{"formula": "rubidium cerium sulfide Rb2CeS3", "sg": "C2/m, #12", "xc": "r2SCAN+rVV10", "bulk modulus [GPa]": 36}
{"formula": "actinium palladium silicide Ac2Pd6Si", "sg": "Fm-3m, #225", "xc": "DFT-r2SCAN", "bulk modulus [GPa]": 115}
{"formula": "vanadium chromium ruthenium telluride V4CrRu6Te", "sg": "I4/mmm, #139", "xc": "DFT-r2SCAN", "bulk modulus [GPa]": 71}
{"formula": "RbZnHTe", "sg": "P2_1/m, #11", "xc": "r2SCAN+rVV10", "bulk modulus [GPa]": 15}
{"formula": "Ca2SnGeTe4", "sg": "R-3m", "xc": "DFT-r2SCAN", "bulk modulus [GPa]": 43}
{"formula": "nickel diphosphide (NiP2)", "sg": "Pnma, #62", "xc": "DFT-r2SCAN", "bulk modulus [GPa]": 123}
{"formula": "cesium zirconium nitride CsZr5N6", "sg": "P-3m1, #164", "xc": "r2SCAN+rVV10", "bulk modulus [GPa]": 179}
{"formula": "lanthanum aluminum telluride LaAl3Te6", "sg": "P4/ncc, #130", "xc": "r2SCAN+rVV10", "bulk modulus [GPa]": 27}
{"formula": "Ni2SnRe2TeO14", "sg": "P3, #143", "xc": "r2SCAN+U+rVV10", "bulk modulus [GPa]": 60}
{"formula": "Pr2SiO4Te", "sg": "Pbcm, #57", "xc": "DFT-r2SCAN", "bulk modulus [GPa]": 114}
{"formula": "RbGe4Nb16Te16", "sg": "C2/m, #12", "xc": "r2SCAN+rVV10", "bulk modulus [GPa]": 29}
{"formula": "tungsten trioxide (WO3)", "sg": "P2_1/c, #14", "xc": "r2SCAN+U+rVV10", "bulk modulus [GPa]": 53}
{"formula": "Mg2InPN4", "sg": "I-42m, #121", "xc": "r2SCAN+rVV10", "bulk modulus [GPa]": 163}
{"formula": "α-nickel orthosilicate", "xc": "r2SCAN+U", "bulk modulus [GPa]": 162, "experiment": "bulk modulus = 163 GPa (olivine, single crystal, 300 K, high-pressure single-crystal XRD)"}
{"formula": "MgTl2SiP4", "sg": "I-42m", "xc": "DFT-r2SCAN", "bulk modulus [GPa]": 65}
{"formula": "Ti3P-type Ta3Ge", "xc": "DFT-r2SCAN", "bulk modulus [GPa]": 213}
{"formula": "Zn-Al compound ZnAl", "sg": "P6_3/mmc, #194", "xc": "r2SCAN+rVV10", "bulk modulus [GPa]": 92}
{"formula": "Li-Pt-Sn compound Li2PtSn", "sg": "F-43m, #216", "xc": "r2SCAN+rVV10", "bulk modulus [GPa]": 92}
{"formula": "lanthanum aluminum sulfide LaAlS3", "sg": "C2/c, #15", "xc": "r2SCAN+rVV10", "bulk modulus [GPa]": 53}
{"formula": "AgNiVO4", "sg": "P4122", "xc": "r2SCAN+rVV10", "bulk modulus [GPa]": 158}
{"formula": "lithium hafnium nitride Li2HfN2", "sg": "P6_3/mmc, #194", "xc": "DFT-PBEsol", "bulk modulus [GPa]": 132}
{"formula": "scandium hafnium oxide ScHf3O6", "sg": "Cmm2, #35", "xc": "DFT-r2SCAN", "bulk modulus [GPa]": 249}
{"formula": "radium hafnium nitride RaHfN2", "sg": "R-3m, #166", "xc": "r2SCAN+rVV10", "bulk modulus [GPa]": 151}
{"formula": "Ba-Mg-Cu compound BaMg2Cu9", "sg": "R-3m, #166", "xc": "DFT-r2SCAN", "bulk modulus [GPa]": 92}